Computed values

r2SCAN meta-GGA run on LiPS (P2_1/m, no. 11) finished: unit cell dimension b = 3.654 Å, unit-cell edge length c = 6.798 Å, mass per unit volume = 2.050 g/cm3, mean nearest-neighbour distance = 2.202 Å, β (conventional cell) = 95.56 °
rigid-ion Morse (force field) run on BaZnO2 (Cmcm, no. 63), +1% biaxial strain in the (010) plane finished: average volume per atom = 15.6 Å³ per atom [lab value: unstrained BaZnO2 (P3121): volume 16.84 Å³/atom (diffraction)]
HSE06+BSE run on orthorhombic ZnGeN2 (Pna21), +2% uniaxial strain along [100] finished: n at 589 nm including e–h interaction = 2.472 [lab value: ZnGeN2 (Pna21): refractive index 2.34 (film, at 632.8 nm, in the basal plane, TM guided mode, assumed to be n_y)]
rMS-RPBEl run on Sc2CH2 (P-3m1, no. 164), -0.5% biaxial strain in the (0001) plane finished: average volume per atom = 11.0 Å³ per atom
HSE06 hybrid DFT run on W2CoIr3 (R-3m), on the lattice of Nb2CoIr3 finished: theoretical bandgap energy = 0.00 eV
DFT (PBEsol) run on MgHfPd2 (Fm-3m, no. 225) finished: lowest zone-center optical phonon frequency (negative if imaginary) = 102.7 cm⁻¹
DFT (PBEsol) run on BaCdF4 (Cmc2_1, no. 36) finished: static εr = 11.0
optB88-vdW run on Pb6CdSe7 (I4/mmm), +1% biaxial strain in the (110) plane, other dimensions held finished: theoretical smallest direct gap = 0.610 eV
optPBE-vdW run on BeCdSeTe (Pmm2, no. 25), +0.5% biaxial strain in the (100) plane finished: theoretical bandgap energy = 0.85 eV
MACE-MPA-0 (machine-learned potential) run on CsNaLiTaS4 (I-4), at 3 GPa finished: average volume per atom = 25.8 Å³ per atom
HSE06 hybrid DFT run on Cd2As2O7 (C2/c) (remark: doubtful) finished: average volume per atom = 13.9 Å³ per atom [lab value: Cd2As2O7 (C2/m): volume 13.55 Å³/atom (293 K, diffraction)]
SevenNet-0 (machine-learned potential) run on Hf2Mn3Ir (R-3m, no. 166) (remark: not the ground state; doubtful: it relaxed to a cell whose proportions differ from the given one's by over 8%) finished: average volume per atom = 14.7 Å³ per atom
r2SCAN meta-GGA run on BiNbO4 (Cmc2_1, no. 36), +2% biaxial strain in the (001) plane, other dimensions held finished: lowest zone-center optical phonon frequency (negative if imaginary) = -224.7 cm⁻¹, direction-averaged optical dielectric constant = 5.872, mean long-wavelength refractive index = 2.423
PET-MAD-S 1.6 (machine-learned potential) run on MgZn2O3 (I4/mmm), -0.8% biaxial strain in the (001) plane finished: κl,avg (300 K) = 14.18 W/(m·K), lattice thermal conductivity κ⊥ (normal to c) at 300 K = 15.68 W/(m·K), average lattice thermal conductivity of the isotopically pure crystal at 300 K = 14.45 W/(m·K)
r2SCAN+D3(BJ) run on Mg3ZnSe4 (P-43m) finished: theoretical smallest direct gap = 2.816 eV
r2SCAN meta-GGA run on Al3GaS2Te4 (P1) finished: direction-averaged optical dielectric constant = 6.339, mean long-wavelength refractive index = 2.518
r2SCAN meta-GGA run on Ca2P (I4_1/amd, no. 141) finished: mass per unit volume = 1.814 g/cm3, mean nearest-neighbour distance = 2.837 Å, lattice parameter along the a axis = 5.656 Å, unit-cell edge length c = 12.72 Å, mean bond length between the Ca site and its 3 nearest neighbours = 2.845 Å
r2SCAN meta-GGA run on Ta2NbSb (Ama2, no. 40) finished: mass per unit volume = 13.06 g/cm3, mean nearest-neighbour distance = 2.711 Å, lattice parameter along the a axis = 5.283 Å, unit cell dimension b = 7.450 Å, unit-cell edge length c = 7.451 Å, mean bond length between the Ta site and its 14 nearest neighbours = 3.063 Å
LDA+SOC run on gray tin (Sn), +1.6% uniaxial strain along [001], other dimensions held finished: DOS within ~0.2 eV of EF = 0.096 states/eV per atom
SG4 run on PdPtNi2GeSi (P4mm) finished: theoretical bandgap energy = 0.00 eV
DFT (PBEsol) run on Mg2AlBiO6 (R3) finished: CBM effective mass = 0.38 m0
DFT-LDA run on NiIr7 (Fm-3m, no. 225) finished: DOS within ~0.2 eV of EF = 1.285 states/eV per atom, degree of spin polarisation around EF = 3.30 %, max. atomic spin moment ms = 0.642 μ_B
HSE06 hybrid DFT run on Zn2AlNO2 (Cmc21) finished: formation enthalpy = -1.61 eV/atom
PET-MAD-S 1.6 (machine-learned potential) run on Ta10MoW (C2/m), +0.75% biaxial strain in the (001) plane finished: lowest zone-center optical phonon frequency (negative if imaginary) = 71.86 cm⁻¹